DFT results

NaMn4O8 in I4/m by r2SCAN+U -> magnetic moment per atom 1.00 μB per atom
LiNi3O4 in I4122 by HSE06 -> calculated band gap 0.00 eV
V3Fe9Al2Si2 in P4mm by PBE -> mass per unit volume 7.04 g/cm^3, energy above the lowest-energy combination of other phases 4 meV per atom, cohesive energy E_c 5.19 eV per atom, Fermi-level density of states 0.26 per eV per atom
AgAlP2Se6 in P-31c by r2SCAN+rVV10 -> formation enthalpy -0.38 eV per atom
CeMg8C in P4/nmm by r2SCAN -> magnetic moment per atom 0.00 μB per atom
La2AlVO6 in P21/c by r2SCAN+U -> highest magnetic moment on any atom 1.45 Bohr magnetons, magnetization 0.00 T, min(E_non-FM) − E_FM -1 meV per magnetic atom
Ca2FeSbO6 in R3 by r2SCAN+U -> V/N 11.8 Å³/atom
C4O2S4 in P21/c by r2SCAN+D4 -> formation enthalpy -0.14 eV per atom
CeFe8Rh4 in I4/mmm by r2SCAN -> mass per unit volume 8.68 g/cm^3, energy above the lowest-energy combination of other phases 165 meV per atom, cohesive energy E_c 4.96 eV per atom, Fermi-level density of states 0.75 per eV per atom
ReIrSi2 in P21 by r2SCAN+rVV10 -> formation enthalpy -0.43 eV per atom
Ti2SbTe2 in P-3m1 by r2SCAN+rVV10 -> mass per unit volume 6.13 g/cm^3, energy above the lowest-energy combination of other phases 85 meV per atom, cohesive energy E_c 4.19 eV per atom, Fermi-level density of states 0.57 per eV per atom
matlockite-type SrBrF by r2SCAN+rVV10 -> magnetic moment per atom 0.00 μB per atom
KEuSi2O6 in P4/mmm by r2SCAN -> magnetic moment per atom 0.00 μB per atom
ThGeO4 in I41/a by r2SCAN -> mass per unit volume 7.99 g/cm^3, energy above the lowest-energy combination of other phases -8 meV per atom, cohesive energy E_c 6.55 eV per atom; vs experiment: density = 7.98 g/cm³ (scheelite (α), directly measured density)
Hg3TeS2 in C2 by r2SCAN+rVV10 -> magnetic moment per atom 0.00 μB per atom
GdGaI in P-3m1 by r2SCAN+rVV10 -> highest magnetic moment on any atom 7.11 Bohr magnetons, magnetization 0.00 T, absolute DOS spin polarization at E_F 0.0 %, min(E_non-FM) − E_FM -13 meV per magnetic atom
Mg2AlTaO6 in R3 by PBE -> V/N 10.5 Å³/atom
SrH2 in Fm-3m by the Bethe-Salpeter equation (on r2SCAN's bands) -> BSE binding energy of the lowest singlet exciton 0.602 eV, energy of the first bright exciton relative to the lowest singlet exciton 0.000 meV, total oscillator strength of the lowest bright exciton 6.11 per nm³, oscillator strength f of the lowest-energy bright exciton, maximized over light polarization 6.1 per nm³, singlet–triplet exchange splitting of the lowest exciton 172.3 meV
LuOI in Amm2 by r2SCAN+rVV10 -> V/N 23.8 Å³/atom; vs experiment: LuOI (P4/nmm): volume = 22.80 Å³/atom (293 K, diffraction)
CeNiAs in P-6m2 by r2SCAN -> mass per unit volume 7.78 g/cm^3, energy above the lowest-energy combination of other phases 40 meV per atom, cohesive energy E_c 4.96 eV per atom, Fermi-level density of states 0.59 per eV per atom
LuTl3 in Pm-3m by r2SCAN -> V/N 25.8 Å³/atom; vs experiment: volume = 24.94 Å³/atom (diffraction)
Ta2CH2 in P-3m1 by r2SCAN -> mass per unit volume 13.68 g/cm^3, cohesive energy E_c 6.03 eV per atom, Fermi-level density of states 0.33 per eV per atom
RbTaF6 in Cmcm by r2SCAN -> magnetic moment per atom 0.00 μB per atom
Cs3OI in P63/mmc by r2SCAN+rVV10 -> mass per unit volume 4.62 g/cm^3, energy above the lowest-energy combination of other phases -63 meV per atom, cohesive energy E_c 2.83 eV per atom
K3AgO2 in P42/mcm by r2SCAN -> V/N 20.1 Å³/atom; vs experiment: K3AgO2 (P212121): volume = 21.24 Å³/atom (diffraction)
Cd4SbI5 in Cm by r2SCAN -> mass per unit volume 4.71 g/cm^3, energy above the lowest-energy combination of other phases 2 meV per atom, cohesive energy E_c 1.89 eV per atom
HgTaS2 in P-6m2 by r2SCAN+rVV10 -> formation enthalpy -0.90 eV per atom
KN2(NH2) in Cmme by HSE06 -> calculated band gap 2.80 eV
Y6C2I7 in C2/m by r2SCAN+rVV10 -> V/N 29.3 Å³/atom
NaAuS in Fddd by r2SCAN -> V/N 22.7 Å³/atom
LiLa2AsO6 in R-3 by G0W0 with the Bethe-Salpeter equation (from r2SCAN) -> lowest G₀W₀-BSE excitation energy at Q = 0 6.82 eV, calculated electron–hole binding energy counted in the optical gap E_opt 0.45 eV
tetragonal KN3 in I4/mcm by PBEsol -> magnetic moment per atom 0.00 μB per atom